First-principles data

crystal; symmetry; case; method; remark; calculated E_g [eV]; expt.
Hg3CdS2Se2; Cmm2, no. 35; -; B1WC; doubtful: the run may have ended in a false, metastable or unconverged electronic or spin state; 0.25; -
Mg5CuIn; P4/mmm, no. 123; -; DFT-HSE06; -; 0.00; -
HfN; P6_3/mmc, no. 194; -2.25% [0001] uniaxial strain, lateral dimensions fixed; HISS; -; 0.00; unstrained HfN (Fm-3m): band gap 0 eV (a metal, no gap)
Ba9Ge4O; I4/m, no. 87; +1.5% [001] uniaxial strain, lateral dimensions fixed; DFT-HSE06; -; 0.37; -
AuRhSe2; P6_3/mmc, no. 194; -; DFT-HSE06; -; 0.85; -
NbMoCo3Al3; Pmm2, no. 25; -; DFT-HSE06; -; 0.00; -
Zr4HfAlN6; C2/m, no. 12; -; HISS; -; 0.00; -
Ga2Al4P3As3; Pm; -1% biaxial strain in the (001) plane; HSE06@PBE; -; 1.86; -
Pt4NiCu5; P4/mmm, no. 123; -; DFT-r2SCAN; -; 0.00; -
YHfNO2; I2_12_12_1, no. 24; -; DFT (LDA); -; 2.37; -
Lu4Sc2IrO12; P1, no. 1; -; HSE12s; -; 2.29; -
LaBi2O4I; P4/mmm; -; MS2; -; 1.43; -